Ca$_{2}$H$_{2}$ClBr in P4mm, no. 99, biaxial ε$_{∥}$ = -1%, (001) plane by optB88-vdW => volume 17.9 Å3/atom
AlGaNP in P3m1, no. 156, biaxial ε$_{∥}$ = +0.8%, (0001) plane by PBE+D3(BJ) => volume 15.4 Å3/atom
ZrHfN$_{2}$ in P4/nmm, no. 129, biaxial ε$_{∥}$ = -1%, (001) plane by DFT (PBE) => ε$_{zz}$ (z normal to the (001) plane) 0.428 %
SnSiO$_{4}$ in F$\bar{4}$3m, no. 216, using the TiSiO$_{4}$ cell parameters by SevenNet-l3i5 (machine-learned potential) => Voigt–Reuss–Hill shear modulus 7.36 GPa, VRH Young's modulus 21.71 GPa, elastic modulus C$_{11}$ 150.0 GPa, elastic modulus C$_{12}$ 145.5 GPa, elastic modulus C$_{44}$ 15.32 GPa
Ge2Ga2Te5 in P-3m1 by rVV10 (remark: without LO-TO splitting) => ω$_{max}$(Γ) 163 cm-1
Sn$_{2}$Cu in Amm2, no. 38, at 1.5 GPa by SCAN => DOS within ~0.2 eV of E$_{F}$ 0.400 states/eV per atom
Al$_{5}$PAs$_{4}$ in R3m, no. 160, biaxial ε$_{∥}$ = -0.5%, (0001) plane by DFT (PBEsol) => ε$_{s}$ 11.3
half-Heusler ScPdSb in F-43m by GW (G0W0@PBEsol) => calculated band-gap energy 0.45 eV [experimental value: band gap = 0.23 eV]
WMoS4, sheet, +1% biaxial strain in its plane by GFN1-xTB (tight binding) => average electron effective mass 0.48 m0
WMo3N4 in P2/m by PET-MAD-S 1.6 (machine-learned potential) (remark: doubtful: the cells may differ in a second way, such as a distortion that only some of them made, so their differences needn't come from the stated change) => ΔE relative to the P63mc configuration 21.64 meV/atom
AlGaN$_{2}$ in P3m1, no. 156, biaxial ε$_{∥}$ = +2.4%, (0001) plane by mBJ => calculated min. direct gap 3.247 eV
rhombohedral antimony in R$\bar{3}$m, no. 166, biaxial ε$_{∥}$ = +2.4%, (0001) plane by PET-OMat-S (machine-learned potential) (remark: without LO-TO splitting) => ω$_{max}$(Γ) 146 cm-1 [experimental value: Sb (R-3m): highest zone-centre phonon = 150 cm⁻¹ (at room temperature, by Raman spectroscopy, on crystalline antimony of 99.999% purity)]
InAlPAs in P3m1 by HSEsol => calculated band-gap energy 1.35 eV
ordered CuGaSe0.5S0.5Te, nanosheet by DFT (PBE) => DOS within ~0.2 eV of E$_{F}$ 0.231 states/eV per atom
SnTiS$_{4}$, 2D slab by DFT (PBEsol) => average nearest-neighbor distance ⟨d$_{NN}$⟩ 2.458 angstrom, z$_{max}$ − z$_{min}$ of the atomic positions 2.902 angstrom, lattice constant a 3.492 angstrom, b 6.208 angstrom, average distance from the Ti site to its 6 nearest neighbors 2.442 angstrom
carbon dioxide in R32, no. 155 by DFT (PBE) => calculated min. direct gap 6.038 eV
Pb$_{3}$ZnO$_{4}$ in P4mm, no. 99, ε = +1% along [100], all other strain components zero by revPBE+D3(BJ) => calculated band-gap energy 1.39 eV
Rb2CdHfSe4 in P-6m2 by PET-OMAD-S (machine-learned potential) (remark: without LO-TO splitting) => ω$_{max}$(Γ) 241 cm-1
Ni$_{2}$LaBaS$_{6}$ in Fm$\bar{3}$m, no. 225 by DFT (r2SCAN) => volume 19.4 Å3/atom
HfCoBaO$_{4}$ in I4mm, no. 107 by DFT (PBEsol) => net magnetization 0.21 μB/atom
Al$_{4}$Sb$_{3}$P in P$\bar{4}$3m, no. 215 by MACE-MPA-0 (machine-learned potential) => Voigt–Reuss–Hill shear modulus 28.82 GPa, VRH Young's modulus 74.20 GPa, elastic modulus C$_{11}$ 84.27 GPa, elastic modulus C$_{12}$ 45.06 GPa, elastic modulus C$_{44}$ 37.32 GPa, polycrystalline Poisson's ratio ν (Hill average) 0.287
wurtzite aluminum antimonide by DFT (PBE) => volume 30.2 Å3/atom [experimental value: AlSb (F-43m): volume = 28.86 Å³/atom (diffraction)]
HgCd$_{5}$S$_{3}$Se$_{3}$ in Cm, no. 8 by DFT (PBE) => hole effective mass (harmonic mean over directions) 0.157 m0
MoTiN$_{2}$ in C2/m, no. 12, biaxial ε$_{∥}$ = -0.8%, (100) plane by PET-MAD-S 1.6 (machine-learned potential) => volume 9.8 Å3/atom